DFT results

LaZnPO [R-3m], uniaxial strain ε = -4.5% along [11-20] | HSE03 (remark: without LO-TO splitting) | highest optical phonon frequency at Γ 417 cm-1
Sc4Y3N7 (scandium yttrium nitride) [R3m] | PET-OMat-S (machine-learned potential) (remark: without LO-TO splitting) | highest optical phonon frequency at Γ 597 cm-1
ordered In0.5Al0.5P0.5As0.5 [Pmm2], uniaxial strain ε = -1.5% along [001] | GFN1-xTB (tight binding) (remark: without LO-TO splitting) | highest optical phonon frequency at Γ 398 cm-1
ordered In0.75Al0.25P0.25Sb0.75 [Amm2] | HSE06 (remark: without LO-TO splitting) | highest optical phonon frequency at Γ 328 cm-1
In2Al intermetallic [C2/m] | PET-OMAD-S (machine-learned potential) (remark: without LO-TO splitting) | highest optical phonon frequency at Γ 194 cm-1
Ti4TaCo3 [P4/mmm], -0.8% uniaxial strain along [110] | PET-OMat-S (machine-learned potential) (remark: without LO-TO splitting) | highest optical phonon frequency at Γ 303 cm-1
ZnHg3S3Te [Pmn21] | PBEsol (remark: without LO-TO splitting) | highest optical phonon frequency at Γ 298 cm-1
ScZrN (scandium zirconium nitride) [P-6m2], (11-20) biaxial strain, ε = +1.5% | PET-MAD-S 1.6 (machine-learned potential) (remark: without LO-TO splitting) | highest optical phonon frequency at Γ 541 cm-1
PbSi6C7 [I-4m2] | PBEsol (remark: without LO-TO splitting) | highest optical phonon frequency at Γ 892 cm-1
ordered Ba0.5Ca0.5ZnSi [P-3m1], using the BaCaZn2Ge2 cell parameters | r2SCAN (remark: without LO-TO splitting) | highest optical phonon frequency at Γ 273 cm-1
K2PbSnCl6 [R3] | PBEsol (remark: without LO-TO splitting) | highest optical phonon frequency at Γ 232 cm-1
LaNi2PC [Cmcm], on the lattice of LaNi2PN | PBEsol (remark: without LO-TO splitting) | highest optical phonon frequency at Γ 597 cm-1
rock-salt titanium mononitride | PBEsol (remark: without LO-TO splitting) | highest optical phonon frequency at Γ 535 cm-1
ZrTi2SSe5 [P3m1] | rVV10 (remark: without LO-TO splitting) | highest optical phonon frequency at Γ 306 cm-1
ordered Ga0.75Al0.25P0.5As0.5 [Fmm2], shear strain of +5.4% between the [010] and [001] directions | r2SCAN (remark: without LO-TO splitting) | highest optical phonon frequency at Γ 428 cm-1
MgAu3B (magnesium gold boride) [Pm-3m] | MACE-MPA-0 (machine-learned potential) (remark: without LO-TO splitting) | highest optical phonon frequency at Γ 368 cm-1
HfSnSe2Te2 [P-3m1], ε = -3.6% along [0001], all other strain components zero | rev-vdW-DF2 (remark: without LO-TO splitting) | highest optical phonon frequency at Γ 232 cm-1
ordered HgS0.5Se0.5 [Pmn21] | PET-OMat-S (machine-learned potential) (remark: without LO-TO splitting) | highest optical phonon frequency at Γ 237 cm-1
Sc2NbGaC [P4/mmm] | PBEsol (remark: without LO-TO splitting) | highest optical phonon frequency at Γ 655 cm-1
MoCuAl intermetallic [I4mm] | PET-OMAD-S (machine-learned potential) (remark: without LO-TO splitting) | highest optical phonon frequency at Γ 318 cm-1
Ba4LiZn3Ge4 (barium lithium zinc germanide) [I-42m] | PBEsol (remark: without LO-TO splitting) | highest optical phonon frequency at Γ 356 cm-1
YCrF6 (yttrium chromium fluoride) [R-3] | PBE0 (remark: without LO-TO splitting) | highest optical phonon frequency at Γ 650 cm-1
AgZnVO4 [I-4], +1.6% biaxial strain in the (100) plane, other dimensions held | HISS (remark: without LO-TO splitting) | highest optical phonon frequency at Γ 920 cm-1
ordered Ge0.25Si0.75 [I-42d] | MACE-MPA-0 (machine-learned potential) (remark: without LO-TO splitting) | highest optical phonon frequency at Γ 400 cm-1; vs experiment: Ge0.25Si0.75 (diamond-type random alloy, Fd-3m): highest zone-centre phonon = 502 cm⁻¹ (film, 300 K, Raman scattering)
ordered TaW0.5Mo0.5P2 [Amm2] | PBEsol (remark: without LO-TO splitting) | highest optical phonon frequency at Γ 440 cm-1
ordered In0.2Al0.8Sb0.2As0.8 [Imm2] | HSE06 (remark: without LO-TO splitting) | highest optical phonon frequency at Γ 376 cm-1
K2SnMg2Te4 (potassium tin magnesium telluride) [C2/m] | PET-OMat-S (machine-learned potential) (remark: without LO-TO splitting) | highest optical phonon frequency at Γ 286 cm-1
Sn3GeSi [R3m] | r2SCAN (remark: without LO-TO splitting) | highest optical phonon frequency at Γ 362 cm-1
ordered Sc0.25Ga0.25Al0.5N [Cmmm], under 12 GPa pressure | PBEsol (remark: without LO-TO splitting) | highest optical phonon frequency at Γ 778 cm-1
fluorite-type PtSn2 | optB88-vdW (remark: without LO-TO splitting) | highest optical phonon frequency at Γ 128 cm-1
MgGdCu2 [Fm-3m] | SevenNet-l3i5 (machine-learned potential) (remark: without LO-TO splitting) | highest optical phonon frequency at Γ 206 cm-1
stannite Cu2ZnSiTe4, uniaxial strain ε = -0.75% along [110] | r2SCAN (remark: without LO-TO splitting) | highest optical phonon frequency at Γ 349 cm-1